First-principles data

Formula & Space group & Case & Method & Volume [Å³ per atom] & experiment \\
\hline
SSeTe2Zr2 & P3m1 & -1% axial strain in the [11-20] direction & rev-vdW-DF2 & 27.3 & - \\
In2OTi6 & Fm-3m & - & DFT (PBEsol) & 15.6 & - \\
BrI2Rb3 & P-3m1 & - & r2SCAN meta-GGA & 47.5 & - \\
MgCu4Sn & F-43m & +1% biaxial strain in the (001) plane & HSE06 hybrid DFT & 14.8 & - \\
Al2As2Ga2PSb & Fmm2 & - & WC & 23.6 & - \\
ordered MgSe0.25Te0.75 & Cmmm & - & PET-OMAD-S (machine-learned potential) & 24.3 & - \\
CaRh4Sn4Sr & Cmmm & +3% axial strain in the [001] direction & DFT (PBEsol) & 21.9 & - \\
GaSi3Y4 & Cm & - & MS1 & 22.3 & - \\
C2NbZr & R3m & - & TM & 12.3 & - \\
Ga5IrY & P4/mmm & - & vdW-DF-C09 & 18.1 & - \\
ordered Zn0.5Mg0.5S & P4/mmm & - & r2SCAN meta-GGA & 16.9 & - \\
As3GaIn4N2 & Imm2 & - & Hartree-Fock & 21.7 & - \\
Cd4HgS4Se & R3m & - & DFT (PBEsol) & 25.5 & - \\
AsRhTi & F-43m & - & r2SCAN meta-GGA & 16.8 & AsRhTi (Pnma): volume 14.88 Å³/atom (diffraction) \\
GeHfMgO5 & Cmc21 & - & r²SCAN+D3(BJ)-ATM & 11.9 & - \\
N2NiPb2 & Fmmm & - & r2SCAN meta-GGA & 17.9 & - \\